MgZn4 (space group C2/m), neutral zinc-on-magnesium antisite defect (Zn(Mg)), 30-atom cell | r2SCAN+D3(BJ)-ATM | electronic density of states near the Fermi level (within about 0.4 eV): 0.285 states/eV per atom
Ti6IrCo (space group I4/mmm) | PET-OMat-S (machine-learned potential) | formation energy: -0.4 eV/atom
wurtzite InN | HSEsol | calculated largest energy gap near the Fermi level: 0.629 eV | calculated HOMO-LUMO energy gap ΔEHL: 0.629 eV [expt.: band gap 0.7 eV (photoluminescence)]
CaCu3S3 (space group R-3) | HISS | electronic density of states near the Fermi level (within about 0.4 eV): 0.448 states/eV per atom
Au2In3Sn (space group P-4m2), neutral indium vacancy defect (Vac(In)) (site 3 of 3), 24-atom cell | r2SCAN | mean radial displacement of the defect's first coordination shell (positive outward): 0.038 Å | displacement d_max of the most displaced host atom: 0.160 Å
La2SiGe (space group P21/m) | HSE06 | average volume per atom: 26 Å³/atom
WMoO6 (space group Pm) | PBEsol | hole eff. mass (directional harmonic avg.): 1.692 mₑ
Al3PAs2 (space group Imm2), (010) surface, 11.9 Å film | r2SCAN | surface energy: 0.9 J m-2